PBEsol predicts that IrCo<sub>2</sub> in Fd-3m, cubic has a theoretical bandgap of 0.00 eV.
PBEsol+DMFT gives AgNiS<sub>2</sub> in P6<sub>3</sub>/mmc, hexagonal (under biaxial strain of +2.25% in the (0001) plane) a theoretical bandgap of 0.00 eV.
PBEsol predicts that silver indium sulfide in P3m1, trigonal (at the lattice parameters of AgInSe<sub>2</sub>) has a theoretical bandgap of 0.00 eV. In the lab, unstrained AgInS2 (phase not stated) shows a band gap of 1.87 eV (approximate).
PBEsol+DMFT gives LuMn<sub>2</sub>Sn<sub>2</sub> in I4/mmm, tetragonal (at the lattice parameters of LuMn<sub>2</sub>Ge<sub>2</sub>) a theoretical bandgap of 0.00 eV.
PBEsol predicts that AgSiBi<sub>2</sub>Te<sub>4</sub> in P2/m, monoclinic (under 2 GPa pressure) has a theoretical bandgap of 0.00 eV.
PBEsol predicts that In<sub>3</sub>GaS<sub>4</sub>Te<sub>2</sub> in Cm, monoclinic has a theoretical bandgap of 0.00 eV.
r2SCAN predicts that rhombohedral Al4C3 in R-3m has a theoretical bandgap of 1.69 eV. Experimentally, it has a band gap of 2.3 eV (single crystal, optical absorption).
HSE06 gives Y<sub>4</sub>TiN<sub>5</sub> in I4/m, tetragonal a theoretical bandgap of 0.00 eV.